At the SCAN0 level, BeGe2MgP4 [I-4] (biaxial ε∥ = +1%, (110) plane) shows a theoretical minimum direct band gap of 2.747 eV.

At the HSEsol level, Cl6InNaRb2 [Fm-3m] shows a theoretical minimum direct band gap of 4.472 eV and a median of the energy distribution of optical transitions of 10.91 eV.

At the PBEsol+D3 level, KMg4P3 [R-3m] shows a theoretical minimum direct band gap of 1.325 eV.

At the HISS level, BiRhSe [P213] shows a theoretical minimum direct band gap of 1.284 eV.

According to HSE06+D3(BJ), S3Se5W4 [P3m1] (biaxial ε∥ = +2.4%, (0001) plane) has a theoretical minimum direct band gap of 0.797 eV.

According to DD-PBE0, BaPdO3 [P6322] (on the lattice of CaPdO3) has a theoretical minimum direct band gap of 3.519 eV.

At the DFT (PBEsol) level, ScInAl2N4 [C2/m] (+2% biaxial strain in the (001) plane, other dimensions held) shows a theoretical minimum direct band gap of 2.020 eV.

At the evGW@r²SCAN level, ClGeH3 [Cmc21] shows a theoretical minimum direct band gap of 9.123 eV.

According to r²SCAN+rVV10, orthorhombic perovskite LaO3Y has a theoretical minimum direct band gap of 5.004 eV.

At the WC level, BaPdF6 [Fm-3m] shows a theoretical minimum direct band gap of 2.113 eV.

At the r²SCAN+rVV10 level, PbSe3Te2Zn4 [R3m] (in the CdZn4Se3Te2 lattice) shows a theoretical minimum direct band gap of 1.019 eV.

At the M08-SO level, HfPtS6Zr [P3m1] (under biaxial strain of +2.25% in the (0001) plane, other dimensions fixed) shows a theoretical minimum direct band gap of 4.198 eV.

According to PBE0, GaLiS2 [P-4m2] has a theoretical minimum direct band gap of 4.135 eV. Experimentally, GaLiS2 (orthorhombic Pna21) has a band gap of 4.15 eV (single crystal, optical absorption).

According to HSE06 hybrid DFT, Li2O [P42/mnm] (-2.4% biaxial strain in the (110) plane) has a theoretical minimum direct band gap of 5.099 eV.

At the HISS level, AgAuN4Te2 [P-1] ([010] axis strained uniaxially by -0.75%) shows a theoretical minimum direct band gap of 1.238 eV.

According to HSE06 hybrid DFT, Al2O5Zr [Cmcm] (biaxial ε∥ = -1%, (001) plane) has a theoretical minimum direct band gap of 6.660 eV.